DFT results

With r²SCAN+rVV10, we obtain for CsLaCu₂Se₄ [Pc] a mean atomic volume of 25.2 Å3/atom. With r²SCAN, we obtain for LaNi₂Rh₃H₆ [P3m1] a mean atomic volume of 9.5 Å3/atom. With r²SCAN+rVV10, we obtain for TlHgAu(CN)3 [C2/m] a mean atomic volume of 18.9 Å3/atom. Measurements on AgInP2Se6 (P-31c) find a volume of 24.26 Å³/atom (diffraction). With vdW-DF-cx, we obtain for AgInP₂Se₆ [R3] a mean atomic volume of 23.8 Å3/atom.